First-principles data

When ScGa2AlN4 (P-42m, #111) is calculated with PBE0, the theoretical E_gap is 4.51 eV.

We ran DFT-PBEsol on Pb4Ta2O9 (P63/m) (remark: without LO-TO splitting) and found that its maximum zone-center phonon frequency (no LO-TO splitting) is 774 1/cm.

We ran PET-OMAD-S+D3(BJ) (machine-learned potential) on Cd4Zn2Se3STe2 (C2, #5) and found that its volume is 26.4 Å3/atom.

We ran MACE-MPA-0 (machine-learned potential) on ZnAlPO (Pca21, #29) and found that its Hill shear modulus is 34.90 GPa, its aggregate Young's modulus Y (VRH) is 94.14 GPa, its highest Γ-point phonon frequency of the simulation cell is 593.1 1/cm, its Poisson's ratio (Hill) is 0.349, its longitudinal acoustic velocity (polycrystalline average) is 6.390 km/s and its transverse wave speed c_T in a polycrystalline solid is 3.079 km/s.

When Tl2SnMg2Te4 (C2/m, #12) is calculated with DFT-PBEsol (remark: without LO-TO splitting), the maximum zone-center phonon frequency (no LO-TO splitting) is 271 1/cm.

When CuInGe (F-43m, #216) (on the lattice of LiInGe) is calculated with DFT (r2SCAN), the mean NN distance is 2.733 angstrom and the ⟨d⟩ from the Cu site to its 4 NNs is 2.733 angstrom.

We ran DFT (r2SCAN) on Co2NbV (P4/mmm, #123) and found that its unit-cell edge length a is 2.670 angstrom, its length of lattice vector c is 3.547 angstrom, its theoretical density is 8.591 g/cm3, its mean NN distance is 2.591 angstrom, its mean bond length at the V site for 12-fold coordination is 2.617 angstrom and its mean bond length at the Nb site for 12-fold coordination is 2.617 angstrom.

When Hf2S3Se (Pm) (-2.25% biaxial strain in the (100) plane) is calculated with HSE06+D3, the distance from Hf to its farthest first-shell neighbor is 2.641 angstrom and the relative change in the (100) interplanar spacing is 0.787 %.

We ran DFT (r2SCAN) on NiAs-type TiS and found that its volume is 14.8 Å3/atom. In the lab, it shows a volume of 15.18 Å³/atom (diffraction).

When AgCuIn2S4 (I-4, #82) is calculated with DFT-PBEsol (remark: doubtful), the in-plane (⊥ c) lattice thermal conductivity at 300 K is 3.888 W/m-K.

We ran DFT (r2SCAN) on NaSrAlH6 (F-43m, #216) and found that its effective mass of electrons is 0.53 m₀.

When VWRhNi (Pmmm, #47) is calculated with HSE12, the theoretical E_gap is 0.00 eV.

When NiAl5 (I4/mcm, #140) is calculated with SevenNet-l3i5 (machine-learned potential), the Hill shear modulus is 30.18 GPa, the aggregate Young's modulus Y (VRH) is 82.12 GPa, the C11 is 138.1 GPa, the C12 is 75.74 GPa, the C13 is 69.64 GPa and the C33 is 180.5 GPa.

We ran DFT (r2SCAN) on Ba2Ac2O4IBr (Amm2, #38) and found that its effective mass of electrons is 0.42 m₀.

When ZrPtRuZn (F-43m, #216) is calculated with PET-OMat-S (machine-learned potential), the softest optical mode frequency at q = 0 (negative if unstable) is 147.8 1/cm.

When PoCl (C2/m, #12) (+2.25% biaxial strain in the (001) plane) is calculated with r²SCAN+D3(BJ), the distance from Po to its farthest first-shell neighbor is 3.677 angstrom and the relative change in the (001) interplanar spacing is -1.317 %.